In experiments on TiSi2 (Fddd), a = 4.8, b = 8.27, c = 8.55 Å (quoted from Rosenkranz and Frommeyer, on the paper's own axes). In experiments on unstrained TiSi2 (Fddd), the density is 4.12 g/cm³ (X-ray density). DFT (PBEsol) predicts that C54 titanium disilicide (-1% (001) biaxial strain) has a cell length a of 4.714 Å, a unit cell dimension b of 8.100 Å, a lattice parameter c of 8.517 Å, a volumetric mass density of 4.250 g/cm³, a mean nearest-neighbour distance of 2.519 Å and a shortest Si nearest-neighbour distance of 2.513 Å.
As measured, NaCoO2 (R-3m) has a = 2.886, c = 15.587 Å (O3-type layered, 300 K, hexagonal setting, synchrotron powder XRD). r2SCAN meta-GGA gives O3-NaCoO2 in R-3m a cell length a of 2.885 Å, a lattice parameter c of 15.44 Å, a volumetric mass density of 5.099 g/cm³, a mean nearest-neighbour distance of 2.027 Å, a shortest O nearest-neighbour distance of 1.935 Å and a d_max from O to its first coordination shell of 1.935 Å.
Measurements on La2O3 (P-3m1) find a = 3.937, c = 6.13 Å (hexagonal) and a density of 6.565 g/cm³ (hexagonal). DFT (PBEsol) predicts that hexagonal lanthanum oxide has a cell length a of 3.905 Å, a lattice parameter c of 6.036 Å, a volumetric mass density of 6.788 g/cm³, a mean nearest-neighbour distance of 2.418 Å, a shortest La nearest-neighbour distance of 2.348 Å and a d_max from La to its first coordination shell of 2.697 Å.
Experimentally, TaN (P-62m) has a = 5.191, c = 2.906 Å (ε, hexagonal) and a density of 13800 kg/m³ (ε, hexagonal). DFT (PBEsol) gives TaN in P-62m a cell length a of 5.179 Å, a lattice parameter c of 2.896 Å, a volumetric mass density of 14.44 g/cm³, a mean nearest-neighbour distance of 2.076 Å, a shortest Ta nearest-neighbour distance of 2.037 Å and a d_max from Ta to its first coordination shell of 2.153 Å.
As measured, TiAl (tetragonal P4/mmm) has a = 2.826, c = 4.074 Å (phase in multiphase Dy-doped Ti-Al alloy, XRD Rietveld refinement). As measured, unstrained TiAl (γ, L1_0, P4/mmm) has a density of 3.837 g/cm³. DFT (PBEsol) gives gamma-titanium aluminide (-3% (001) biaxial strain) a cell length a of 2.714 Å, a lattice parameter c of 4.158 Å, a volumetric mass density of 4.059 g/cm³, a mean nearest-neighbour distance of 2.714 Å, a shortest Ti nearest-neighbour distance of 2.714 Å and a d_max from Ti to its first coordination shell of 2.829 Å.
Measurements on CuPd (CsCl type (B2), Pm-3m) at ambient pressure find a = 2.995 Å. DFT (PBEsol) gives B2 CuPd (at 10 GPa) a cell length a of 2.915 Å, a volumetric mass density of 11.40 g/cm³, a mean nearest-neighbour distance of 2.524 Å, a shortest Cu nearest-neighbour distance of 2.524 Å, a d_max from Cu to its first coordination shell of 2.524 Å and a volume change of -4.654 %.
r2SCAN meta-GGA predicts that MgO3Zn2 in I4/mmm has a cell length a of 3.008 Å, a lattice parameter c of 12.74 Å, a volumetric mass density of 5.847 g/cm³ and a mean nearest-neighbour distance of 2.116 Å.
Experiment gives CaO (Fm-3m) at ambient pressure a density of 3.32 g/cm³ (293 K, approximate). Experiment gives CaO (face-centred cubic, Fm-3m) at ambient pressure a = 4.81 Å. DFT (PBEsol) predicts that calcium oxide (at 15 GPa) has a cell length a of 4.607 Å, a volumetric mass density of 3.810 g/cm³, a mean nearest-neighbour distance of 2.303 Å, a shortest O nearest-neighbour distance of 2.303 Å, a d_max from O to its first coordination shell of 2.303 Å and a volume change of -9.817 %.
Experiment gives unstrained Ni3Si (Pm-3m) a density of 7.91 g/cm³ (X-ray). Experiment gives unstrained Ni3Si (L1_2, Pm-3m) a = 3.5 Å. DFT (PBEsol) gives L12 trinickel silicide ([111] axis strained uniaxially by +0.8%) a cell length a of 3.466 Å, a volumetric mass density of 8.143 g/cm³, a mean nearest-neighbour distance of 2.443 Å, a shortest Ni nearest-neighbour distance of 2.443 Å, a d_max from Ni to its first coordination shell of 2.459 Å and a mean lateral strain ε_lat of -0.190 %.
Experiment gives Li (Im-3m) a = 3.509 Å (bcc, 293 K) and a density of 0.53 g/cm³ (bcc, 298 K). DFT (PBEsol) predicts that body-centered cubic lithium has a cell length a of 3.426 Å, a volumetric mass density of 0.573 g/cm³, a mean nearest-neighbour distance of 2.967 Å, a shortest Li nearest-neighbour distance of 2.967 Å and a d_max from Li to its first coordination shell of 2.967 Å.
DFT (PBEsol) predicts that BInN2 in P-4m2 (+0.5% (110) biaxial strain) has a cell length a of 2.916 Å, a lattice parameter c of 4.668 Å, a volumetric mass density of 6.429 g/cm³, a mean nearest-neighbour distance of 1.777 Å, a shortest In nearest-neighbour distance of 2.112 Å and a d_max from In to its first coordination shell of 2.112 Å.
Experimentally, MgO (magnesia, Fm-3m) at ambient pressure has a density of 3.58 g/cm³. Experimentally, MgO (rock-salt, Fm-3m) at ambient pressure has a = 4.21 Å (298 K). DFT (PBEsol) predicts that magnesium oxide (at 3 GPa) has a cell length a of 4.191 Å, a volumetric mass density of 3.637 g/cm³, a mean nearest-neighbour distance of 2.095 Å, a shortest Mg nearest-neighbour distance of 2.095 Å, a d_max from Mg to its first coordination shell of 2.095 Å and a volume change of -1.819 %.